Q: What does r²SCAN give for the (110) surface of MgO (Fm-3m) (10.4 Å film)?
A: The specific surface energy is 2.49 J m-2.
In the lab, MgO (Fm-3m) shows a mean surface energy of 1 J/m² (298 K, in vacuum or inert gas).

Task: estimate the PET-OMAD-S+D3(BJ) (machine-learned potential) result for the point defect Cu_Pt in tetragonal Li2PtH4 (I4/mmm, tetragonal) (1 in 4).
Answer: energy of substitution 2.09 eV

Task: estimate the PBE result for the (111) surface of Co3Au (Pm-3m) (8.4 Å film) (remark: doubtful: it includes the strain energy of another functional's geometry).
Answer: specific surface energy 1.44 J m-2

Task: estimate the PBEsol result for the (010) surface of marcasite-type OsP2 (5.9 Å film).
Answer: electron affinity 5.00 eV

Task: estimate the SevenNet-0 (machine-learned potential) result for the point defect Mg_i[0] in rhombohedral ordered Mg0.4Zn0.6O (R3m, rhombohedral) (30-atom cell, from the pure elements).
Answer: defect formation energy 1.04 eV

Q: What does r²SCAN give for the point defect P_Te (site 2 of 2) in rhombohedral InTe (R3m, rhombohedral) (1 in 14)?
A: The calculated max. energy gap near E_F is 0.519 eV and the calculated energy gap between occupied and unoccupied states is 0.000 eV.
Experiment gives undoped InTe (tetragonal TlSe-type, I4/mcm) a band gap of 0.4 eV (77 K, scanning tunnelling spectroscopy).

Q: What does LDA give for a film, in (110) orientation, of GeSe2 (about 7 Å thick, with S for the outermost Se)?
A: The electron work function is 4.92 eV.

Q: What does PBE give for a (110) film of MnO (about 9 Å thick, with Co for the outermost Mn)?
A: The mean NN distance is 2.060 Å, the out-of-plane distance between the outermost atoms is 7.253 Å and the distance from a substituted site to the nearest host atom in the film is 2.036 Å.

Q: What does PET-OMat-S (machine-learned potential) give for the point defect V_O[0] (site 3 of 3) in orthorhombic SiO2 (Ima2, orthorhombic) (36-atom cell, Si-rich)?
A: The defect formation energy is 1.04 eV.

Q: What does PET-MAD-S 1.6 (machine-learned potential) give for rhombohedral V3BiSb (R-3m, rhombohedral)?
A: The mean atomic volume is 18.3 A^3/atom.

Task: estimate the HSE06@PBE result for an ultrathin sheet of rhombohedral MoSeTe (R3m, rhombohedral) (2 layers).
Answer: calculated lowest direct bandgap 1.347 eV

Task: estimate the SCC-DFTB (tight binding) result for the (0001) surface of dhcp Ag (4.7 Å film).
Answer: density of states N(E) averaged over approximately E_F ± 0.2 eV 0.349 states/eV per atom